DFT results

formula & symmetry & case & theory & remark & result & experiment \\
\hline
Sn4Au & - & film, in (001) orientation,, thickness ~10 Å, Sb replacing the outermost Sn atoms & DFT-PBEsol & - & work function 4.29 eV & - \\
CaNiZnP2 & I-4m2 & - & DFT-PBE & - & density of states within about 0.2 eV of the Fermi level 0.452 states/eV per atom & - \\
Zr3CN2 & I4/mmm, #139 & - & DFT-PBE & - & energy of formation -1.52 eV/atom & - \\
VTaC2 & R-3m, #166 & - & PET-OMat-S (machine-learned potential) & - & volume 10.2 Å³/atom & - \\
zinc-blende InAs & F-43m & Pb substituting for In, 6.25% Pb & DFT-PBEsol & - & lattice constant a 6.120 Å; mean distance from the doped site to its 4 nearest neighbours 2.774 Å; change in volume per atom 1.415 % & - \\
In3AgNi (11-20) & P3m1, #156 & 4.6 Å thin film & DFT-PBE & - & surface energy 0.59 J/m2 & - \\
NaCuSe & P4/nmm & (100) surface, 8.1 Å film & DFT-PBEsol & - & surface energy 0.43 J/m2 & - \\
BeSe & P63mc & neutral Be vacancy, under -3% of biaxial strain in the (0001) plane, 36-atom cell & DFT-PBE & - & net spin moment of the cell 0.000 μB; largest spin moment on one atom 0.000 μB & - \\
cinnabar (HgS) & P3_221, #154 & (10-10) surface plane, 8.3 Å thin film & DFT-HSE06 & - & theoretical smallest direct gap 1.978 eV & bulk HgS (P3221): band gap 2.0 eV \\
TiTaNi2Al4 & Pmm2 & - & DFT-r2SCAN & - & density of states within about 0.4 eV of the Fermi level 0.688 states/eV per atom & - \\
W2NbTa & P2/m, #10 & - & DFT-PBE & - & density of states within about 0.4 eV of the Fermi level 0.719 states/eV per atom; shear modulus (Hill average) 75.96 GPa; Young's modulus (Hill average) 206.3 GPa & - \\
Ba4KCsAs2Br4 & Imm2, #44 & - & DFT-PBE & - & mean distance from K to its 6 nearest neighbours 3.436 Å & - \\
GeSi3 & R3m & (11-20) surface, 3.9 Å film, hydrogen-capped & MS2 & - & ionization energy 5.37 eV & - \\
Pb2Ag5O6 & P-31m, #162 & Al replacing Pb, x_Al = 16.7% & DFT-PBE & - & density of states within about 0.4 eV of the Fermi level 0.098 states/eV per atom & - \\
SnGeO4 (001) & I4_1/a, #88 & 8.0 Å thin film & DFT-r2SCAN & - & electron affinity 6.34 eV & - \\
wurtzite BP & - & Si replacing P, sublattice concentration 1/18 & DFT (LDA) & doubtful: it includes the strain energy of another functional's geometry & substitution energy 1.68 eV & - \\
alpha-cristobalite SiO2 & P41212 & (001) surface, 5.3 Å film & DFT-PBE & - & surface energy 1.89 J/m2 & SiO2 (amorphous): mean surface energy 0.26 J/m² (296 K, total surface energy (enthalpy), heat of solution) \\
collapsed tetragonal Fe2CaAs2 & - & - & DFT (LDA) & - & density of states within about 0.2 eV of the Fermi level 0.481 states/eV per atom & - \\
SnSi2CGe2 & P3m1 & neutral Sn vacancy, 24-atom cell, from the pure elements & DFT-PBEsol & - & defect formation energy 3.82 eV & - \\
NbTiO4 & Cmmm, #65 & - & DFT-r2SCAN & - & volume 11.1 Å³/atom & - \\
Ti2CaSrO6 (100) & I-42m, #121 & 5.4 Å thin film & DFT-HSE06 & - & theoretical band gap 4.92 eV & - \\
Al6NbTa & P4/mmm, #123 & W replacing Nb, sublattice concentration 1/4 & DFT-PBEsol & - & lattice constant a 3.818 Å; lattice constant c 8.487 Å; mean distance from the doped site to its 12 nearest neighbours 2.798 Å; change in volume per atom -0.761 % & - \\
GaTe & - & Sb replacing Te in a sheet, sublattice concentration 1/18 & DFT-HSE06 & - & theoretical widest gap near the Fermi level 1.449 eV; theoretical gap between filled and empty levels 0.371 eV; largest spin moment on one atom 0.199 μB & - \\
YLa3O4I4 & I4mm, #107 & - & vdW-DF-cx & - & energy of formation -3.10 eV/atom & - \\
Al3Ga2Sb5 (100) & C2, #5 & 14.5 Å thin film & DFT-PBEsol & - & electron affinity 4.19 eV & - \\
Ge2SiC (11-20) & P3m1, #156 & 3.6 Å thin film & SevenNet-l3i5 (machine-learned potential) & - & surface energy 0.77 J/m2 & - \\
SnGe2Se2Te & P3m1 & (11-20) surface, 4.2 Å film & DFT-PBE & - & ionization energy 4.90 eV & - \\
RbBr & - & film, in (001) orientation,, thickness ~10 Å, Cs replacing the outermost Rb atoms & DFT-HSE06 & - & ionization energy 6.25 eV & - \\
TiSiC2 & R3m, #160 & - & PW91 & doubtful: it includes the strain energy of another functional's geometry & energy of formation -0.13 eV/atom & - \\
InBiSe3 & - & two-dimensional crystal & DFT-PBEsol & doubtful & ionization energy 5.72 eV & - \\
Nb2TaC3 (10-10) & P-3m1, #164 & 10.9 Å thin film & DFT-PBE & doubtful: it includes the strain energy of another functional's geometry & surface energy 3.20 J/m2 & - \\
ZnCd2SeTe2 (010) & Imm2, #44 & 8.8 Å thin film & PET-OMat-S (machine-learned potential) & - & surface energy 0.21 J/m2 & - \\